According to r²SCAN, Ruddlesden-Popper Sr2TiO4 has an atomisation energy per atom of 6.15 eV atom⁻¹.

At the r2SCAN+D4 level, orthorhombic TbMnO3 shows a unit cell dimension a of 5.819 Å, a unit cell dimension b of 7.359 Å and a unit cell dimension c of 5.260 Å. In experiments on it, a = 5.293, b = 5.838, c = 7.403 Å (orthorhombic distorted perovskite, 300 K, Pbnm setting, diffraction, on the paper's own axes).

At the PBE0 level, B11 TiAg shows a mean atomic volume of 17.2 Å³ per atom. Experimentally, TiAg (P4/mmm) has a volume of 17.17 Å³/atom (diffraction).

At the rVV10 level, rutile MnF2 (space group P42/mnm, no. 136) shows a formation energy per atom of -2.44 eV atom⁻¹. When it is measured, the formation enthalpy is -189 kcal/mol (single crystal, 298 K).

According to optB86b-vdW, AlB2-type MgB2 (space group P6/mmm) has a unit cell dimension a of 3.076 Å and a unit cell dimension c of 3.506 Å. Experimentally, it has a = 3.086, c = 3.524 Å (hexagonal).

At the BLYP level, orthorhombic SbF3 (space group Ama2, no. 40) shows a formation energy per atom of -2.37 eV atom⁻¹. As measured, it has a formation enthalpy of -915.5 kJ/mol, or -2.372 eV/atom (orthorhombic, 298 K).

At the MS2 level, gamma-Ni2SiO4 shows a mean atomic volume of 9.3 Å³ per atom. When it is measured, the volume is 9.30 Å³/atom (296 K, diffraction).

At the r2SCAN+rVV10 with independent particles and HSE06's gap, at 589 nm level, TlCl (space group Pm-3m) (on the r2SCAN+rVV10 structure) shows a refraction index of 2.41 and a n_max − n_min of 0.000. In the lab, it shows a refractive index of 2.247 (cubic, at 589 nm).